Compound	Symmetry	Method	Remark	Result	expt.
TlHgO	C2/m	r²SCAN+rVV10	-	zz component of the Tl electric-field-gradient tensor in its principal axis system -25.7 ×10²¹ V/m²; ηQ(Tl) 0.53; zz component of the O electric-field-gradient tensor in its principal axis system 8.60 ×10²¹ V/m²; ηQ(O) 0.03; magnitude of the O quadrupole coupling constant 5.32 MHz; highest ν_NQR(O) 1.60 MHz	-
Np₂PdBaS₄	Cmcm	DFT-r2SCAN	-	hole effective mass along the a axis 0.93 m_0; effective mass of holes in the b direction 1.3 m_0; hole effective mass along the c axis 11 m_0	-
NpBa₂Cl₈	C2/m	r²SCAN+rVV10	-	calculated band gap 1.4 eV	-
TmSO₅H	P2₁/c	r²SCAN shifted to the HSE06 gap	4f levels left out	photon energy hν at the 1 per micron onset of direct absorption 8.07 eV; calculated onset energy in excess of the band gap Eg 0.29 eV; photon energy hν at the 10 per micron onset of direct absorption 8.30 eV; direct absorption coefficient at 589 nm 0.00 per μm; ideal PCE at 0.5 μm absorber thickness (direct transitions only) 0.0 %	-
ThLi₂Br₆	P3̄1m	r²SCAN+rVV10	-	calculated direct band gap 4.46 eV; calculated electronic band gap Eg with SOC included 4.23 eV	-
LiMgPdSn-type AlCoFeV	-	DFT-r2SCAN	-	small-sphere absorption in water over the 400–700 nm range 8.0 μm²/μm³; small-sphere absorption in water over the 700–1350 nm range 3.3 μm²/μm³	-
MgY₃Ca₃S₈	R3̄m	DFT-r2SCAN	-	hyperbolic spectral bandwidth Δ(ħω) 0.00 eV; mean imaginary dielectric constant ε₂ due to interband transitions at wavelengths of 800 to 2500 nm 0.10	-
ErAuSn	P63mc	DFT-r2SCAN	-	volume per atom 23 Å^3/atom	ErAuSn (F-43m): volume = 24.02 Å³/atom (diffraction)